Calculated properties

Nb2W2Mo [I4/mmm], +4.5% biaxial strain in the (001) plane
functional: PET-OMat-S (machine-learned potential)
mean atomic volume: 17.8 Å³ per atom

Cs2CuBiBr6 [P4/mmm], with the lattice vectors of Cs2CuBiI6
functional: DFT-PBEsol
mean nearest-neighbour (NN) spacing: 3.084 angstrom
Br-site bond length averaged over the 2 nearest neighbours: 2.952 angstrom

cubic perovskite CdTiO3 [Pm-3m]
functional: DFT (r2SCAN)
unit-cell parameter a: 3.851 angstrom
density ρ: 6.056 g/cm³
mean nearest-neighbour (NN) spacing: 2.085 angstrom
observed: a = 3.75 Å (diffraction); CdTiO3 (orthorhombic, Pnma): density = 6.5 g/cm³ (298 K)

LiNiSn2 [P-3m1]
functional: DFT-PBE
mean atomic volume: 20.2 Å³ per atom